Calculated properties

Crystal & Space group & System & Functional & Volume [A^3/atom] & experiment \\
\hline
tantalum nickel boride (TaNi2B4) & Immm, No. 71 & - & GGA-PBEsol & 8 & - \\
magnesium indium hafnium oxide (MgIn2HfO6) & R3, No. 146 & uniaxial strain ∥ [11-20]: -1.5% & SevenNet-l3i5 (machine-learned potential) & 12 & - \\
Ba2CN2Cl2 & C2/m, No. 12 & - & SG4 & 24 & - \\
TiClI3 & P63mc, No. 186 & at p = 1.5 GPa & HSE06+D3 & 37 & - \\
Cs2K2OBr2 & I4/mmm & - & GGA-PBEsol & 34 & - \\
Sn7Ge4Si & P3m1 & +1.6% biaxial strain in the (0001) plane & r²SCAN & 30 & - \\
Li6OSI2 & Fm-3m, No. 225 & - & HSE & 17 & - \\
Zr-Ti-Pt compound Zr2TiPt & P4/mmm, No. 123 & - & GGA-PBEsol & 19 & - \\
InCl & Cmcm & - & SevenNet-l3i5 (machine-learned potential) & 31 & InCl (P213): volume 29.56 Å³/atom (diffraction) \\
MgZn3Se2Te2 & P3m1, No. 156 & - & r2SCAN+D3(BJ)+SOC & 26 & - \\
calcium cadmium zinc telluride (CaCd2ZnTe4) & I-4, No. 82 & - & r²SCAN & 36 & - \\
calcium aluminum silicide (CaAlSi) & I41md, No. 109 & - & r²SCAN & 22 & - \\
Zr-Co-Ni compound Zr2CoNi & P21/m, No. 11 & -1% biaxial strain parallel to (001) & r2SCAN+rVV10 & 16 & - \\
Ga3P2Sb & I-4m2, No. 119 & at p = 6 GPa & DFT-LDA & 21 & - \\
barium calcium zinc germanide (BaCaZn2Ge2) & P-3m1, No. 164 & - & r²SCAN & 24 & - \\
BeCu2SnS4 & I-42m & - & PBE0-1/3 & 18 & - \\
Cu-Pt compound CuPt4 & I4/m, No. 87 & -0.8% biaxial strain parallel to (001) & GGA-PBEsol & 14 & - \\
Mg2Cd3S4Se & R3m, No. 160 & -1.5% biaxial strain parallel to (10-10) & MACE-MPA-0 (machine-learned potential) & 25 & - \\
Al2B3N5 & R3m, No. 160 & at p = 20 GPa & LAK & 7 & - \\
Zr8SnGe3 & I4mm & - & HSE12s & 21 & - \\
γ-indium monoselenide & - & -2% biaxial strain parallel to (0001) & HSE06+D3(BJ) & 27 & - \\
TaNbSi2C4 & P3m1, No. 156 & -4.5% biaxial strain parallel to (10-10) & DFT-LDA & 11 & - \\
PdNiO2 & R-3m & +1% biaxial strain in the (0001) plane & DFT-LDA & 10 & - \\
MgCdSTe & P3m1, No. 156 & uniaxial strain ∥ [0001]: +1% & optPBE-vdW & 30 & - \\